Experiment gives NiTa2O6 (P42/mnm) an ordered moment of 1.6 μB (for Ni, 1.5 K, neutron powder diffraction). At the r2SCAN level, trirutile-type NiTa2O6 shows a maximum local moment m_max of 1.66 μB, a magnetization of 0.00 T and an energy change from FM to the most stable non-FM ordering of -7 meV per magnetic atom.

According to r2SCAN, hexagonal La-Al compound La16Al13 (P-62m, No. 189) (remark: the magnetic order is undecided) has a maximum local moment m_max of 0.12 μB, a magnetization of 0.01 T, a Fermi-level spin polarization magnitude of 4 % and an energy change from FM to the most stable non-FM ordering of 2 meV per magnetic atom.

According to r2SCAN, hexagonal CoCN2 (P6_3/mmc, No. 194) has a maximum local moment m_max of 2.47 μB, a magnetization of 0.00 T and an energy change from FM to the most stable non-FM ordering of -98 meV per magnetic atom.

According to r2SCAN, hexagonal Zr-Co-Al compound Zr6CoAl2 (P-62m, No. 189) (remark: the magnetic order is undecided) has a maximum local moment m_max of 0.11 μB, a magnetization of 0.08 T, a Fermi-level spin polarization magnitude of 12 % and an energy change from FM to the most stable non-FM ordering of 2 meV per magnetic atom.

At the HSE06 level, orthorhombic barium yttrium cobalt oxide (BaY2CoO5) (Pnma, No. 62) shows a maximum local moment m_max of 2.52 μB, a magnetization of 0.00 T and an energy change from FM to the most stable non-FM ordering of -6 meV per magnetic atom.

When LaCrO3 (Pnma) is measured, the ordered moment is 2.8 μB (perovskite, for Cr). According to r²SCAN+rVV10, orthorhombic perovskite LaCrO3 has a maximum local moment m_max of 2.31 μB, a magnetization of 0.00 T and an energy change from FM to the most stable non-FM ordering of -86 meV per magnetic atom.

At the r2SCAN level, rhombohedral magnesium manganese titanium oxide (MgMnTi2O6) (R3, No. 146) shows a maximum local moment m_max of 4.05 μB, a magnetization of 0.00 T and an energy change from FM to the most stable non-FM ordering of -6 meV per magnetic atom.

According to r2SCAN, orthorhombic aluminum titanium technetium oxide (Al16Ti7TcO40) (Fmm2, No. 42) (remark: the magnetic order is undecided) has a maximum local moment m_max of 1.58 μB, a magnetization of 0.05 T and an energy change from FM to the most stable non-FM ordering of 0.0 meV per magnetic atom.

At the r2SCAN level, monoclinic nickel chromium sulfide (Ni2CrS4) (C2/m, No. 12) shows a maximum local moment m_max of 2.57 μB, a magnetization of 0.00 T and a Fermi-level spin polarization magnitude of 0.00 %.

According to r2SCAN, monoclinic lead manganese rhenium oxide (Pb2MnReO6) (C2/m, No. 12) has a maximum local moment m_max of 4.09 μB, a magnetization of 0.36 T, a Fermi-level spin polarization magnitude of 100 % and an energy change from FM to the most stable non-FM ordering of 10 meV per magnetic atom.

At the r²SCAN+U level, hexagonal gallium vanadium oxide (GaVO3) (P6_3/mmc, No. 194) (remark: the magnetic order is undecided) shows a maximum local moment m_max of 1.62 μB, a magnetization of 0.45 T and an energy change from FM to the most stable non-FM ordering of 0.0 meV per magnetic atom.

According to r2SCAN, orthorhombic lanthanum iron oxide (La3FeO6) (Cmc2_1, No. 36) has a maximum local moment m_max of 3.62 μB, a magnetization of 0.37 T and an energy change from FM to the most stable non-FM ordering of 1 meV per magnetic atom.

According to r2SCAN, La3NiZn3 (Cmcm) (remark: the magnetic order is undecided) has a maximum local moment m_max of 0.07 μB, a magnetization of 0.02 T and a Fermi-level spin polarization magnitude of 7 %.

At the HSE06 level, Nd3MoO7 (P212121) (remark: 4f moments left out) shows a maximum local moment m_max of 0.45 μB, a magnetization of 0.00 T and an energy change from FM to the most stable non-FM ordering of -16 meV per magnetic atom.

Experimentally, Mn0.50Zn0.50 (alloy, β1, CsCl type, Pm-3m) has an ordered moment of 3.4 μB (for Mn, canted, total Mn moment, neutron diffraction). At the r2SCAN level, B2 MnZn (Pm-3m, No. 221) shows a maximum local moment m_max of 3.82 μB, a magnetization of 0.00 T, a Fermi-level spin polarization magnitude of 0.00 % and an energy change from FM to the most stable non-FM ordering of -27 meV per magnetic atom.

According to r2SCAN, hexagonal scandium manganese silicide (Sc2Mn12Si7) (P-6, No. 174) (remark: the magnetic order is undecided) has a maximum local moment m_max of 3.34 μB, a magnetization of 0.03 T, a Fermi-level spin polarization magnitude of 10 % and an energy change from FM to the most stable non-FM ordering of -6 meV per magnetic atom.

At the r²SCAN+U+rVV10 level, orthorhombic NiFeO(PO4) (Pnma, No. 62) shows a maximum local moment m_max of 3.89 μB, a magnetization of 0.00 T and an energy change from FM to the most stable non-FM ordering of -71 meV per magnetic atom.

According to r2SCAN, GdAl3 (P63/mmc) has a maximum local moment m_max of 7.15 μB, a magnetization of 0.00 T, a Fermi-level spin polarization magnitude of 0.00 % and an energy change from FM to the most stable non-FM ordering of -24 meV per magnetic atom.

At the r2SCAN level, cubic U-V-Al compound UV2Al20 (Fd-3m, No. 227) (remark: the magnetic order is undecided) shows a maximum local moment m_max of 2.24 μB, a magnetization of 0.00 T and a Fermi-level spin polarization magnitude of 0.00 %.

At the r2SCAN level, Ba2LaCu4O8 (Cmmm) shows a maximum local moment m_max of 0.49 μB, a magnetization of 0.00 T, a Fermi-level spin polarization magnitude of 0.00 % and an energy change from FM to the most stable non-FM ordering of -43.4 meV per magnetic atom.

At the HSE06 level, tetragonal strontium copper fluoride (SrCuF4) (I4/mcm, No. 140) (remark: the magnetic order is undecided) shows a maximum local moment m_max of 0.81 μB, a magnetization of 0.00 T and an energy change from FM to the most stable non-FM ordering of 0.0 meV per magnetic atom.

At the r2SCAN level, Ag24NiSb7O32 (C2) (remark: the magnetic order is undecided) shows a maximum local moment m_max of 0.17 μB, a magnetization of 0.01 T and an energy change from FM to the most stable non-FM ordering of 0.0 meV per magnetic atom.

At the r²SCANh level, monoclinic CaLaFeMoO6 (Pc, No. 7) shows a maximum local moment m_max of 3.88 μB, a magnetization of 0.29 T and an energy change from FM to the most stable non-FM ordering of 56 meV per magnetic atom.